Simulation summary

compound; symmetry; system; experiment; theory; remark; polycrystalline longitudinal sound velocity [km/s]; shear sound speed (polycrystalline) [km/s]; θ_D from elastic constants [K]
L12 NiFe₃; -; -; -; GGA-PBEsol; doubtful; 5.912; 3.323; 502.0
L12 FePd₃; -; -; -; MACE-MPA-0 (machine-learned potential); -; 5.145; 2.763; 374.1
NbCsSe₃; Pm3̄m; -; -; SevenNet-0 (machine-learned potential); -; 3.994; 2.020; 221.1
half-Heusler PdScSb; -; -; -; PET-OMat-S (machine-learned potential); -; 4.898; 2.657; 316.8
rock-salt SnTe; -; -; longitudinal speed of sound 3250 m/s (ultrasonic pulse echo), transverse speed of sound 1838 m/s, or 1.838 km/s, Debye temperature 150 K (rock salt, 300 K); GGA-PBE; -; 3.534; 2.112; 217.7
C15 NaPt2; Fd-3m; -; -; r2SCAN meta-GGA; -; 4.185; 2.344; 297.8
wurtzite SiGe; P63mc; -; -; GGA-PBEsol; -; 6.333; 3.786; 449.1
NiAs-type AlAs; P63/mmc; -; "AlAs (F-43m): longitudinal speed of sound 5.7 km/s (approximate, derived from GaAs/AlAs superlattice line frequencies with elastic model, along growth axis, Raman folded acoustic phonons); AlAs (cubic, F-43m): Debye temperature 417 K (300 K)"; r2SCAN meta-GGA; -; 5.564; 2.868; 364.4
cubic MoBaO₃; -; -; -; SevenNet-l3i5 (machine-learned potential); -; 5.366; 2.167; 300.7
Co₂Mo; Fd3̄m; -; -; PET-OMat-S (machine-learned potential); -; 6.089; 3.558; 513.5
NbBiK₂O₆; Fm3̄m; -; -; GGA-PBE; -; 6.716; 4.042; 551.8
zinc-blende BP; F-43m; -; Debye temperature 985 K; rVV10; -; 11.33; 7.442; 1061
SrK₃; Pm3̄m; -; -; MACE-MPA-0 (machine-learned potential); -; 2.284; 1.192; 97.09
beta-AlCo; -; -; Debye temperature 630 K (calorimetric, adiabatic low-temperature calorimetry); EAM (force field); -; 6.772; 4.043; 600.2
B2 AuLu; Pm-3m; -; -; SevenNet-l3i5 (machine-learned potential); -; 2.976; 1.231; 147.8
NaCl-type LaN; -; -; Debye temperature 300 K (B1, calorimetric, computed per mole of metal atoms only, low-temperature specific heat); DFT-LDA; -; 5.808; 3.279; 414.4
rock-salt TaC; Fm-3m; -; Debye temperature 572 K (NaCl type, from elastic constants); PET-MAD-S 1.6 (machine-learned potential); -; 5.544; 3.124; 463.9
Hg₃Na; Pm3̄m; -; -; PET-MAD-S 1.6 (machine-learned potential); -; 1.732; 0.686; 79.43
cubic perovskite SrNbO3; Pm-3m; -; -; PET-OMat-S (machine-learned potential); -; 6.882; 3.583; 499.2
InGaSb2; Ima2; -; -; SevenNet-0 (machine-learned potential); -; 3.174; 1.558; 162.0
WZn₄O₇; F4̄3m; -; -; PET-MAD-S 1.6 (machine-learned potential); -; 5.812; 2.444; 350.6
MgPb3; Pm-3m; -; -; MACE-MPA-0 (machine-learned potential); -; 2.416; 1.043; 113.8
ordered In₀.₂Ga₀.₆Al₀.₂As; C2; C2 ordered phase, 50% dissimilar pairs; -; MACE-MPA-0 (machine-learned potential); -; 4.493; 2.382; 271.8
Ti; P6/mmm; -; "Ti (P63/mmc): longitudinal speed of sound 5.99 km/s (298 K), transverse speed of sound 3.12 km/s (at room temperature); Ti (phase not stated): Debye temperature 420 K (mostly from low-temperature calorimetry)"; r2SCAN meta-GGA; -; 6.698; 3.833; 493.1